compound  symmetry  case  experiment  functional  volume per atom [Å³/atom]
hexagonal delafossite copper scandium oxide  -  -  volume 12.74 Å³/atom (290 K, diffraction)  WC  12.6
rhombohedral PbZnS2  R-3m  -  -  SevenNet-l3i5 (machine-learned potential)  21.4
rhombohedral ordered CdSe0.5Te0.5  R-3m  -1.2% [0001] uniaxial strain  -  revPBE+D3(BJ)  24.4
trigonal ordered Mg0.5Zn0.5O  P3m1  (0001) biaxial strain, ε = +3%  -  PET-MAD-S 1.6 (machine-learned potential)  11.9
tetragonal Ca3Sn2Te7  I4/mmm  pressure: 2 GPa  -  DFT (r2SCAN)  33.1
GdAgS2  R3m  -1.2% biaxial strain in the (0001) plane  unstrained GdAgS2 (P21): volume 22.65 Å³/atom (diffraction)  MACE-MPA-0 (machine-learned potential)  26.4
monoclinic Ca2VOsO6  P2_1/c  -  -  PBE+U  11.7
orthorhombic VTaO4  Cmmm  pressure: 15 GPa  -  PW91  10.6
Ca2TiSiO6  P4/mmm  P4/mmm order with 67% unlike pairs  Ca2TiSiO6 (Fm-3m): volume 10.17 Å³/atom (diffraction)  PET-OMAD-S (machine-learned potential)  10.2
tetragonal BaSrOSe  P4/mmm  pressure: 4 GPa  -  DFT (PBE)  25.6
monoclinic HfTi3Si3Ge  Pm  -  -  DFT (PBE)  15.8
tetragonal Ba2HfZrO6  P4/mmm  +2.25% [001] uniaxial strain  -  DFT (PBEsol)  14.7
CdHg5S6  Pm  -0.75% biaxial strain in the (001) plane  -  DFT (PBE)  26.5
trigonal Cu2AlGaO4  P-3m1  (10-10) biaxial strain, ε = -2.4%  -  DFT (PBE)  10.5
tetragonal CPb9  I-4  -  -  DFT (r2SCAN)  31.5
hexagonal ordered FeSe0.5Te0.5  P-6m2  +3% [1-100] uniaxial strain  -  DFT (PBEsol)  16.3
monoclinic Bi3SbSe3Te3  Cm  (001) biaxial strain, ε = +3%  -  DFT (r2SCAN)  34.1
LiNbO3-type manganese titanate  -  (0001) biaxial strain, ε = +3%  unstrained MnTiO3 (R-3): volume 10.89 Å³/atom (diffraction)  DFT (PBE)  11.2
trigonal ordered Mg0.5Cd0.5Se  P3m1  -  -  DFT (PBEsol)  27.2
tetragonal ordered Sc0.8Al0.2N  I4/mmm  pressure: 7.5 GPa  -  DFT (PBE)  10.6
BaCrSb2  I4/mmm  -  -  MACE-MPA-0 (machine-learned potential)  31.1
cubic cobalt diselenide  -  +2% [111] uniaxial strain  unstrained CoSe2 (Pa-3): volume 16.76 Å³/atom (diffraction)  DFT (PBE)  16.9
rhombohedral ordered InP0.2As0.8  R3m  -  -  GFN1-xTB (tight binding)  27.8
orthorhombic Pb3VN3  Cmcm  -  -  DFT (PBEsol)  18.1
rhombohedral Ag6InAuS4  R-3  -  -  DFT (PBEsol)  19.5
ZrTiN2  C2/m  -  -  PET-OMat-S (machine-learned potential)  11.0
orthorhombic ZrSiN2  Pmmn  -  -  DFT (PBE)  10.1
monoclinic zirconium tetrachloride  P2/c  pressure: 6 GPa  ZrCl4 (P2/c) at ambient pressure: volume 27.82 Å³/atom (diffraction)  PBE+D3(BJ)  21.9
rhombohedral ordered In0.8Ga0.2Bi  R3m  -  -  PET-MAD-S 1.6 (machine-learned potential)  37.1
orthorhombic HGaO2  Pnnm  -  HGaO2 (Pnma): volume 8.21 Å³/atom (303 K, diffraction)  DFT (PBEsol)  7.7
trigonal copper aluminum ditelluride  P3m1  -  -  AM05  27.3
Pb3Hg2S5  C2/m  -  -  MACE-MPA-0 (machine-learned potential)  25.3